Computed values

1. A-type yttrium sesquioxide, +2.4% isotropic strain within the (0001) plane: HSE06+BSE binding energy E_b of the lowest-energy direct exciton 0.500 eV, energy of the lowest optically active exciton 5.473 eV, n(589 nm) with excitonic effects 2.176; vs expt.: unstrained Y2O3 (cubic, Ia-3): refractive index = 1.93 (at 589 nm)
2. indium scandium nitride (In5ScN6) [P31m]: DFT-PBEsol (remark: doubtful) static ε_r 13
3. HgPtCl6 [C2/m], +3% uniaxial strain along [001]: HSE06+D3 computed minimum direct band gap 2.598 eV, energy difference ΔE with respect to the unstrained lattice 1.598 meV/atom, longitudinal stress in uniaxial tension (+) or compression (−) 0.660 GPa
4. Mo-Ti-Al compound MoTiAl2 [P4/mmm]: HISS computed band gap 0.0 eV
5. Ag2CdSnBr6 [R3]: vdW-DF3-opt1 formation enthalpy -0.8 eV atom⁻¹
6. palladium indium antimonide (PdInSb) [P3m1]: OFR2 formation enthalpy -0.2 eV atom⁻¹
7. AgNbO3 [R-3c]: hybrid DFT (HSE06) computed minimum direct band gap 2.561 eV; vs expt.: AgNbO3 (Pbcm): optical gap = 2.8 eV (roughly, at an unstated temperature, by optical absorption, on a polycrystal)
8. Ta-Mo compound Ta5Mo [Cmmm]: DFT (r2SCAN) a-axis lattice constant 4.637 angstrom, lattice constant b 13.97 angstrom, c 3.259 angstrom, D_calc 15.74 g/cm³, mean nearest-neighbour distance 2.799 angstrom
9. Zr-Cr-Au compound ZrCrAu8 [P4/m], constrained to the ZrTiAu8 lattice: WC net magnetization 0.3 Bohr magnetons per atom
10. RbMg2BO3Br2 [R32]: DFT (r2SCAN) (remark: without LO-TO splitting) highest optical phonon frequency at Γ 1263 1/cm
11. ordered Hf0.5Ti0.5Zn [Fm-3m]: WC lowest zone-center optical phonon frequency (negative if imaginary) 171.9 1/cm
12. Zn7Se2Te5 [R3m]: PBEsol0+SOC computed minimum direct band gap 1.805 eV
13. AlB2-type VB2 [P6/mmm], -1.5% uniaxial strain along [0001]: rSCAN DOS near E_F (about ±0.2 eV) 0.375 states/eV per atom, mean Fermi speed 5.282 10⁵ m/s
14. Li2CdGeS2Se2 [C2]: PET-OMAD-S (machine-learned potential) bulk modulus K 39 GPa
15. Nb-Pd compound NbPd4 [I4/m], -1.5% isotropic strain within the (001) plane: DFT-PBEsol (remark: without LO-TO splitting) highest optical phonon frequency at Γ 208 1/cm
16. CdInPSe [R3m]: DFT-PBEsol electron effective mass 0.04 mₑ
17. titanium tin platinum sulfide (TiSnPtS6) [R3], -1.2% isotropic strain within the (0001) plane: SevenNet-0+D3(BJ) (machine-learned potential) (remark: doubtful: it relaxed to a cell whose proportions differ from the given one's by over 8%) lowest zone-center optical phonon frequency (negative if imaginary) 56.51 1/cm
18. YNi2Si2 [I4/mmm], +2% biaxial strain in the (110) plane: DFT (LDA) volume 14 Å³ per atom; vs expt.: unstrained YNi2Si2 (I4/mmm): volume = 14.97 Å³/atom (diffraction)
19. lanthanum rhodium telluride (LaRhTe) [F-43m]: OFR2 volume 25 Å³ per atom
20. Mg-Ni-Au compound Mg2NiAu4 [I4/mmm]: PBEsol+DMFT highest long-lived on-site d-electron moment in the paramagnetic (PM) phase 0.096 μB, maximum instantaneous local moment of a d shell 0.951 μB, mass enhancement factor 1.269
21. ordered La2TiMg0.5Zn0.5N [I4/mmm]: r²SCAN+rVV10 net magnetization 0.3 Bohr magnetons per atom
22. La3N2S [P-3m1]: r²SCAN+rVV10+SOC DOS near E_F (about ±0.2 eV) 0.238 states/eV per atom
23. NbVO5 [P4/nmm], at 6 GPa: B1WC computed band gap 3.1 eV
24. NaBC [P63/mmc], -3% isotropic strain within the (0001) plane: r²SCAN+D3(BJ)-ATM (remark: doubtful) static ε_r 10